Computed values

PdSb2O6 (P-31m) | r²SCAN | energy of formation: -1.22 eV/atom
Ba2NO3Ta (#36) | r²SCAN | volume: 16.3 Å³/atom
sodium cobalt oxide NaCo3O6 (#12) | r²SCAN+U | largest atomic moment: 1.04 μB | magnetisation: 0.00 T | lead of parallel spins over the best other order: -18 meV per magnetic atom
BaO6TeTh (#188) | r²SCAN | density: 6.12 g/cm³ | energy above competing phases: 150 meV/atom | cohesive energy: 5.58 eV/atom
RhVO4 (I41md) | r²SCAN | theoretical least direct gap: 0.40 eV
LiAgY2Te4 (P3m1) | HSE06 | energy of formation: -1.31 eV/atom
AlKO8Si3 (#143), compare: structure | LDA | theoretical band gap in LDA: 4.90 eV
Mg2NNaSe (#123) | r²SCANh | theoretical band gap: 1.21 eV
Ce2Sc2Si2N (I4/mmm) | GGA-PBE | density: 5.03 g/cm³ | energy above competing phases: -2 meV/atom | cohesive energy: 5.50 eV/atom | states at Fermi level: 1.92 per eV per atom
Ba3In3Ge20 (Pm-3n) | r²SCAN | theoretical band gap: 0.00 eV
lead cadmium fluoride Pb2CdF6 (#71) | PBE0 | theoretical band gap: 5.92 eV
MnFeTaO6 (P-421m) | r²SCAN | net moment: 0.00 μB/atom
LaPdBi intermetallic (#216) | HSE06 with spin-orbit coupling | theoretical band gap: 0.23 eV; vs measured: band gap 0.05 eV (polycrystal, Arrhenius slope of high-temperature resistivity)
lithium uranium nitride Li2UN2 (#141) | GGA-PBE | net moment: 0.40 μB/atom
La2FeVO6 (P-1) | r²SCAN+U | volume: 12.2 Å³/atom
NiO6PoSr2 (#225) | r²SCAN+U | largest atomic moment: 1.61 μB | magnetisation: 0.00 T | lead of parallel spins over the best other order: -100 meV per magnetic atom
AlO4RbSi (#173) | r²SCAN+rVV10 | volume: 14.9 Å³/atom
As2F2O4Si (#2) | GGA-PBE | energy of formation: -1.99 eV/atom
Ga5Al7O18 (P1) | G0W0 from r²SCAN | theoretical excess of the least direct gap over the band gap by G0W0, before the exciton: 0.17 eV
Na2SiO3 (Cmc21) | the RPA on the volume (on PBEsol's orbitals) | volume by the RPA: 12.86 Å³ per atom; vs measured: volume 12.58 Å³/atom (diffraction)
calcium gold antimonide CaAuSb (#216) | r²SCAN | net moment: 0.00 μB/atom
Rb2AuBi intermetallic (#63) | GGA-PBE | energy of formation: -0.42 eV/atom
Cl7ISiTa (#1) | r²SCAN+rVV10 | volume: 27.7 Å³/atom
LiFeSiO4 (Pc) | r²SCAN+U | largest atomic moment: 3.84 μB | magnetisation: 0.00 T | lead of parallel spins over the best other order: -2 meV per magnetic atom